Calculated properties

According to PET-OMAD-S (machine-learned potential), rhombohedral ZnGeN<sub>2</sub> (space group R-3m) has a ΔE<sub>f</sub> of 0.0 eV per atom.
Experimentally, unstrained Ta2O5 (Pmmm) has a volume of 12.73 Å³/atom (diffraction). According to PET-MAD-S 1.6 (machine-learned potential), Ta2O5 (space group Cmmm) (+1.5% biaxial strain in the (001) plane) has a cell volume per atom of 14 Å3/atom.
Experimentally, AlRu (Pm-3m) has a shear modulus of 106 GPa (polycrystal, experimental column of Table 8) and a Young's modulus of 267 GPa (B2). At the PBEsol level, B2 AlRu shows a N(E) within ~0.2 eV of E<sub>F</sub> of 0.796 states/eV per atom, a mean Fermi velocity ⟨v<sub>F</sub>⟩ of 5.547 10⁵ m/s, a Voigt–Reuss–Hill shear modulus of 114.8 GPa, a Hill-averaged Young's modulus of 293.2 GPa, a stiffness matrix element C11 of 338.0 GPa and a stiffness matrix element C12 of 159.5 GPa.
According to LAK, hexagonal TiCrP (space group P-62m) has a N(E) within ~0.2 eV of E<sub>F</sub> of 0.477 states/eV per atom.
According to LDA, orthorhombic Ru<sub>2</sub>NiSi<sub>6</sub> (space group Immm) (in the Co<sub>2</sub>NiSi<sub>6</sub> lattice) has a computed band gap of 0.0 eV.
At the PBE level, orthorhombic ordered Ge<sub>0.5</sub>Si<sub>0.5</sub>O<sub>2</sub> (space group Cmmm) ([001], [010] shear strain component = +4.5%) shows a lowest zone-centre optic mode frequency (negative when imaginary) of 183.6 1/cm, an average high-frequency dielectric constant of 3.949 and an orientationally averaged refractive index in the long-wavelength limit of 1.987.
Experiment gives unstrained Se (trigonal, P3121) a hole mass of 1.4 m_e (density-of-states). According to r2SCAN+D3(BJ), Se (space group P3121) (+1.5% uniaxial strain along [0001], other dimensions held) (remark: doubtful: it relaxed to a cell whose proportions differ from the given one's by over 8%) has a hole effective mass m<sub>h</sub>* harmonically averaged over directions of 0.407 m0, an E<sub>strained</sub> − E<sub>unstrained</sub> of 1.686 meV per atom and an applied uniaxial stress (σ > 0 for tension) of 1.321 GPa.
According to PET-OMAD-S (machine-learned potential), trigonal Cd<sub>2</sub>ZnS<sub>2</sub>Se (space group P3m1) has a ΔE<sub>f</sub> of -0.6 eV per atom.
At the PBE level, tetragonal Ba<sub>3</sub>SnTi<sub>2</sub>O<sub>9</sub> (space group P4/mmm) (+1.6% axial strain along [001] at fixed cross-section) shows an average electron effective mass of 0.67 m0.
According to HSE06, trigonal ordered SnS<sub>0.5</sub>Se<sub>1.5</sub> (space group P3m1) (under an applied pressure of 1.5 GPa) has a computed band gap of 1.0 eV.
According to PBEsol, monoclinic YGaAlN<sub>3</sub> (space group Cm) has a min. Al–1NN distance of 1.884 angstrom and a longest Al–X distance (X = first-shell neighbor) of 1.937 angstrom.
According to PBEsol, orthorhombic HfZrGe<sub>2</sub>O<sub>8</sub> (space group Pmm2) has an average electron effective mass of 0.27 m0.
In the lab, AlAs (F-43m) shows a formation enthalpy of -27.8 kcal/mol (298 K). According to r2SCAN+D3(BJ), wurtzite AlAs (remark: doubtful: it includes the strain energy of another functional's geometry) has a ΔE<sub>f</sub> of -0.6 eV per atom.
According to PBE, rhombohedral TiCrO<sub>3</sub> (space group R32) (+3% equibiaxial strain in (0001), other strain components zero) has a mean nearest-neighbour distance of 2.040 angstrom, a min. Cr–1NN distance of 2.028 angstrom and a longest Cr–X distance (X = first-shell neighbor) of 2.067 angstrom.
At the PBE level, Ca6Ni2Sn7 (space group C2/m) shows an a of 14.21 angstrom, a unit cell dimension b of 4.610 angstrom, a c-axis length of 12.16 angstrom and an interaxial angle β in the conventional cell of 93.60 °.
At the PBEsol level, rhombohedral ZnSnBi<sub>2</sub> (space group R3m) shows an a of 4.590 angstrom, a c-axis length of 22.11 angstrom, a density of 7.433 g/cc and a mean nearest-neighbour distance of 2.767 angstrom.
At the SevenNet-l3i5 (machine-learned potential) level, tetragonal Cd<sub>4</sub>CBr<sub>4</sub> (space group I4/mmm) shows a cell volume per atom of 23 Å3/atom.
According to PW91, orthorhombic V<sub>3</sub>B<sub>4</sub> (space group Immm) has a N(E) within ~0.2 eV of E<sub>F</sub> of 0.415 states/eV per atom.
At the PBE level, FeRu3Zn2Pb2 (space group I4mm) (on the lattice of FeRu3Zn2Ge2) shows a total DOS at the Fermi energy of 0.851 states/eV per atom, a spin polarization ratio near the Fermi energy of -50.59 % and a maximum local spin moment of 1.930 μB.
According to B3LYP, rhombohedral In<sub>2</sub>Ga<sub>2</sub>As<sub>3</sub>Sb (space group R3m) (+1.5% axial strain in the [0001] direction) has a computed band gap of 0.0 eV.
At the PBE level, a nanosheet of GeIn<sub>2</sub>STe<sub>3</sub> (in the GeAs<sub>2</sub>STe<sub>3</sub> lattice) shows a work function of 4.7 eV.
In the lab, MgSnN2 (alloy, Fm-3m) shows a band gap of 2.3 eV. According to HSE03, trigonal MgSnN<sub>2</sub> (space group P3m1) has a computed band gap of 0.4 eV.
At the PBEsol level, a nanosheet of PtS<sub>2</sub> shows a conduction band minimum below the vacuum level of 4.5 eV.
At the PBEsol level, Nb3MoN4 (space group Pm-3m) (remark: doubtful) shows a N(E) within ~0.2 eV of E<sub>F</sub> of 0.515 states/eV per atom.
At the LDA level, MoAsBr (space group P-6m2) shows a cell volume per atom of 19 Å3/atom.
At the PBE level, orthorhombic BaPbTi<sub>2</sub>O<sub>6</sub> (space group Pmm2) (+3% equibiaxial strain in (100), other strain components zero) (remark: doubtful) shows a hole effective mass m<sub>h</sub>* harmonically averaged over directions of 1.492 m0.
At the LDA level, orthorhombic TaTi<sub>3</sub>Si<sub>4</sub> (space group Pmmm) shows a cell volume per atom of 14 Å3/atom.
According to r2SCAN, Zr3Si5C8 (space group P3m1) (+1% uniaxial strain along [0001]) has a computed direct gap E<sub>g</sub>,dir of 1.046 eV.
At the MS2 level, hexagonal Be<sub>2</sub>TaVGa<sub>2</sub> (space group P-6m2) shows a N(E) within ~0.2 eV of E<sub>F</sub> of 0.559 states/eV per atom.
As measured, unstrained SiC (P63mc) has a volume of 10.34 Å³/atom (diffraction). According to PBE+D3, 2H-SiC (space group P63mc) (+1.6% biaxial strain in the (10-10) plane) has a cell volume per atom of 11 Å3/atom.
At the PBE0@PBE level, tetragonal Al<sub>6</sub>P<sub>5</sub>As (space group P-4m2) (under an applied pressure of 3 GPa) shows a computed band gap of 2.7 eV.
In the lab, NiFe (P4/mmm) at ambient pressure shows a volume of 11.49 Å³/atom (diffraction). According to PET-OMat-S (machine-learned potential), cubic NiFe (space group Pm-3m) (under an applied pressure of 5 GPa) has a cell volume per atom of 11 Å3/atom.